Calculated properties

compound; space group; system; observed; theory; remark; highest optical phonon frequency at Γ [cm^-1]
CoCuPd8 intermetallic; Cmmm, #65; at 9 GPa; -; r2SCAN meta-GGA; without LO-TO splitting; 260
Al3B3As4Sb2; P3m1; +1.5% biaxial strain in the (0001) plane, other dimensions held; -; SG4; without LO-TO splitting; 602
Sn3GeSi; R3m; -; -; MACE-MPA-0 (machine-learned potential); without LO-TO splitting; 299
zirconium tantalum nitride Zr3TaN; Pm-3m, #221; -; -; SG4; without LO-TO splitting; 536
tungsten hafnium telluride WHf3Te8; P-6m2, #187; -; -; rVV10; without LO-TO splitting; 194
Ga4Se3S; P63mc, #186; +2.4% biaxial strain in the (0001) plane, other dimensions held; unstrained Ga4Se3S (alloy, P-6m2): highest zone-centre phonon = 324.9 cm⁻¹ (300 K, Raman scattering); HSE06+D3(BJ); without LO-TO splitting; 328
cesium potassium tungsten fluoride Cs2KWF6; Fm-3m, #225; -; -; r2SCAN meta-GGA; without LO-TO splitting; 536
PtPbPO6; P312, #149; -; -; r2SCAN meta-GGA; without LO-TO splitting; 724
Ca2OS; R-3m; -; -; MACE-MPA-0 (machine-learned potential); without LO-TO splitting; 322
gadolinium vanadium oxide GdVO4; P2/c, #13; on the lattice of GdTaO4; unstrained GdVO4 (I41/a): highest zone-centre phonon = 830 cm⁻¹ (Raman); HSE06 hybrid DFT; without LO-TO splitting; 868
Ga2Si4O11; P-1; -; -; MACE-MPA-0+D3(BJ) (machine-learned potential); without LO-TO splitting; 1073
CaAgSeCl; R-3m, #166; +1.5% biaxial strain in the (0001) plane; -; MACE-MPA-0+D3(BJ) (machine-learned potential); without LO-TO splitting; 248
Al2C3N6; R-3c; -; -; DFT (PBEsol); without LO-TO splitting; 2280
Y2Cu2GeSn; P-6m2, #187; -; -; DFT (PBEsol); without LO-TO splitting; 244
Hg4STe3; P3m1, #156; -; -; r2SCAN meta-GGA; without LO-TO splitting; 238
Y2H2O2SeS; Pm, #6; on the lattice of In2H2O2SeS; -; DFT (PBEsol); without LO-TO splitting; 3094
zinc aluminum tin phosphide ZnAl2SnP4; I-42m, #121; on the lattice of ZnAl2SnAs4; -; r2SCAN meta-GGA; without LO-TO splitting; 372
CdZn3Se3Te; Cm, #8; -3% uniaxial strain along [001]; -; DFT (PBEsol); without LO-TO splitting; 205
gallium aluminum nitride GaAl2N3; Immm, #71; at 2 GPa; -; r2SCAN meta-GGA; without LO-TO splitting; 681
VNi2Zn intermetallic; P4/mmm, #123; -; -; HSE06 hybrid DFT; without LO-TO splitting; 305
MgPdCuGa intermetallic; F-43m, #216; -; -; DFT (PBEsol); without LO-TO splitting; 288
Sc2Cd intermetallic; Cmcm, #63; -; -; PET-OMat-S (machine-learned potential); without LO-TO splitting; 232
RbKBr2F2; Cmcm, #63; -1.5% biaxial strain in the (100) plane; -; DFT (PBEsol); without LO-TO splitting; 317
magnesium cadmium zinc oxide MgCdZn2O4; P3m1, #156; -; -; PET-OMat-S+D3(BJ) (machine-learned potential); without LO-TO splitting; 588
MgZn2Se2Te; P3m1, #156; -; -; DFT (PBEsol); without LO-TO splitting; 324
CuY3N2S2; P-4m2, #115; -; -; MACE-MPA-0 (machine-learned potential); without LO-TO splitting; 489
TlSe-type InGaTe2; I4/mcm, #140; +1% biaxial strain in the (110) plane; -; PET-MAD-S 1.6 (machine-learned potential); without LO-TO splitting; 228
Cs3TeO4H; P-43m, #215; -; -; HSE06 hybrid DFT; without LO-TO splitting; 802
Pd5Ni intermetallic; P4/mmm, #123; -; -; HISS; "doubtful; without LO-TO splitting"; 242
AsTeBr; P63mc; -; -; rev-vdW-DF2; without LO-TO splitting; 234
TiNb4; R-3m; -; -; HSE12; without LO-TO splitting; 210
ScInTeS5; P1, #1; -; -; r2SCAN meta-GGA; without LO-TO splitting; 385